DFT results

MnOs<sub>6</sub>Al<sub>5</sub> (No. 65)
functional: MACE-MPA-0 (machine-learned potential)
bulk elastic modulus: 274 GPa

SrCu2GeSb2 (P-3m1)
functional: DFT-r2SCAN
bulk elastic modulus: 58 GPa

Co6PdPt3Ni4 (P1)
functional: EAM (force field)
bulk elastic modulus: 195 GPa

δ-TaN
functional: SOGGA11
bulk elastic modulus: 350 GPa
experiment: TaN (P-6m2): bulk modulus = 351 GPa (powder, in situ high-pressure X-ray diffraction)